Computed values

When W4S7Te (P3m1) (-1.5% uniaxial strain along [11-20]) is calculated with PBE+D3(BJ) (remark: doubtful), the electron band mass is 0.67 m₀.
When Al4PBi2Sb (Pmm2) is calculated with DFT-PBEsol (remark: without LO-TO splitting), the highest Γ-point phonon frequency is 361 cm^-1.
When CsRbGe2Br6 (P4/mmm) is calculated with vdW-DF-cx, the hole conductivity effective mass (directional harmonic mean) is 0.068 m₀.
We ran DFT-PBEsol on MnTe (manganese telluride) (P63/mmc) ((0001) plane strained biaxially by +2%, remaining dimensions unchanged) and found that its ⟨vF⟩ is 3.248 10⁵ m/s, its largest single-site spin moment (m_max) is 3.697 μB, its strain energy is 3.518 meV/atom and its half-trace of the in-plane stress tensor (compression negative) is 1.773 GPa. In experiments on MnTe (P63/mmc), the ordered moment is 4.62 μB (for Mn, at 2 K, by neutron diffraction, on a single crystal).
When ZrCrN2 (P-6m2) is calculated with PET-OMat-S (machine-learned potential) (remark: not the ground state), the lowest ω_opt(Γ) (< 0 if imaginary) is 179.8 cm^-1.
We ran PET-MAD-S 1.6+D3(BJ) (machine-learned potential) on AsPN2Cl4 (Cm) and found that its formation energy from the elements is -0.48 eV per atom.
When WReSe4 (P-6m2) is calculated with PBE+D3(BJ), the formation energy from the elements is -0.32 eV per atom.
When CaZrC4 (P-1) (+3.6% biaxial strain in the (001) plane, other dimensions held) is calculated with DFT-PBE, the DOS(EF) is 0.297 states/eV per atom, the strain energy is 25.56 meV/atom and the half-trace of the in-plane stress tensor (compression negative) is 7.755 GPa.